According to PET-MAD-S 1.6+D3(BJ) (machine-learned potential), In2TeSe (#8) has a ΔE_f of -0.56 eV/atom.
At the PBE level, a (11-20)-oriented surface of GaIn2PAs2 (#156) (slab thickness = 8.4 Å) shows an electron affinity χ of 4.02 eV.
At the PBEsol level, a (100)-oriented surface of Al2InP3 (#119) (slab thickness = 5.9 Å) shows an average distance from each atom to its closest neighbor of 2.390 Å, a geometric slab thickness excluding atomic radii of 4.511 Å and a minimum nearest-neighbour distance of 2.344 Å.
At the PBEsol level, Mn3Ge (P63/mmc) shows a density of states N(E) averaged over approximately E_F ± 0.2 eV of 1.279 states/eV per atom, an electron spin polarization in an energy window around E_F of 51.16 % and a maximum local spin moment of 1.464 μ_B. When it is measured, the ordered moment is 2.2 μB (for Mn, give or take 0.1, at 10 K, by polarised neutron diffraction, on a single crystal).
At the PET-OMAD-S+D3(BJ) (machine-learned potential) level, Bi4Te3 (#12) shows a mean atomic volume of 31.7 A^3/atom. As measured, Bi4Te3 (R-3m) has a volume of 34.22 Å³/atom (diffraction).
According to r2SCAN, a (111)-oriented surface of L12 AlZr3 (slab thickness = 7.6 Å) has an electron work function of 4.01 eV.
At the HSE06@PBE level, a sheet of Bi2Te2Se (R-3m) (2 layers) shows a theoretical VBM–CBM gap of 0.74 eV. As measured, bulk Bi2Te2Se (R-3m) has a band gap of 0.29 eV (maximum of Bi2Te3-Bi2Se3 alloy series, near this composition).
According to PET-OMat-S (machine-learned potential), Ti2NbN3 (Immm) has a ΔE_f of -1.50 eV/atom.